Computed values

chalcopyrite CuBSe2 (space group I-42d), (110) surface, 9.3 Å film | DFT-HSE06 | calculated band gap: 2.19 eV
tetragonal AsNpTe (space group P4/nmm) | DFT-r2SCAN | calculated band gap: 0.00 eV
YSc2CuAl3Ge2 (space group Amm2), (010) surface, 17.7 Å film | DFT-PBEsol | calculated band gap: 0.00 eV
Fe2Pt3Al (space group Cmmm), (010) surface, 5.8 Å film | DFT-HSE06 | calculated band gap: 0.00 eV
ZrIn2, (001) film, about 14 Å thick | DFT-HSE06 | calculated band gap: 0.00 eV
tetragonal PRu2SiSr (space group I4mm), (100) facet, film thickness 8.2 Å | HSEsol | calculated band gap: 0.00 eV
tetragonal Ba2S6Th (space group P42/nmc), (100) facet, film thickness 10.9 Å | DFT-PBEsol | calculated band gap: 0.98 eV [lab value: bulk Ba2S6Th (P42/nmc): band gap = 2.46 eV (optical measurement)]
monoclinic CdCoLi2N2 (space group Cm) | DFT-HSE06 (remark: doubtful: a missing or small moment may come from starting with too little spin, or none) | calculated band gap: 0.00 eV